Simulation summary

Compound; Symmetry; observed; Theory; Mean atomic volume [Å^3/atom]
ThBrCl; P21/m; -; rVV10; 29
Be2Zn2CdSSe4; Imm2; -; r²SCAN; 21
AgCo2Ru; P3m1; -; SevenNet-0 (machine-learned potential); 14
TiSe2; Pca21; TiSe2 (P-3m1): volume 21.80 Å³/atom (diffraction); PBEsol; 20
NaHf3O6; Cm; -; r²SCAN; 12
Mo3CsS3; P63/m; -; r²SCAN; 24
AlZr5HfSb2; Amm2; -; r²SCAN; 22
Mn2Rh3Ge; P-3m1; -; PBEsol; 13